Computed values

ZrO2, (100) surface slab, about 9 Å thick, with Hf for the outermost Zr / GGA-PBE / calculated smallest direct gap 3.216 eV
WMoS4 (space group C2/m), two-dimensional structure, 4 layers / HSE06@PBE / calculated smallest direct gap 2.030 eV [observed: bulk Mo0.5W0.5S2 (alloy, P63/mmc): smallest direct gap = 1.86 eV (300 K, A exciton transition energy, exciton binding not added)]
BiInSe3 (space group P21/m), two-dimensional structure, 2 layers / PBE+D3 / calculated smallest direct gap 0.575 eV
Ta2O5 (space group Pmmn) / GGA-PBE / calculated smallest direct gap 2.937 eV [observed: Ta2O5 (Amm2): band gap = 4.0 eV (powder, diffuse reflectance)]
baddeleyite-type TaNO, (0 0 1) face, 7.7 Å film / PBE0@PBE / calculated smallest direct gap 3.917 eV [observed: bulk TaNO (P21/c): smallest direct gap = 2.67 eV (powder, optical)]
Ag4WO4 (space group I4/mmm), (110) surface, 9.9 Å film / r²SCAN / calculated smallest direct gap 1.143 eV
Sn2ZnO3 (space group P21/m) / HSE06@PBE / calculated smallest direct gap 1.361 eV
IrBr3 (space group C2/m) / HSE06@PBE / calculated smallest direct gap 2.798 eV
rock-salt CsCl, (0 0 1) face, 13.8 Å film / HSE06@PBE / calculated smallest direct gap 5.967 eV [observed: bulk CsCl (Pm-3m): band gap = 8.3 eV]
K2PtC2 (space group P-3m1) / r²SCAN / calculated smallest direct gap 1.079 eV
BiSbI6 (space group R3), two-dimensional structure, 2 layers / PBE+D3(BJ) / calculated smallest direct gap 2.243 eV
r-BN (space group R3m), sheet, 1 layer / r²SCAN / calculated smallest direct gap 5.360 eV [observed: BN (hexagonal (h-BN), P63/mmc): smallest direct gap = 6.45 eV (film, doped, 300 K, photocurrent excitation spectroscopy)]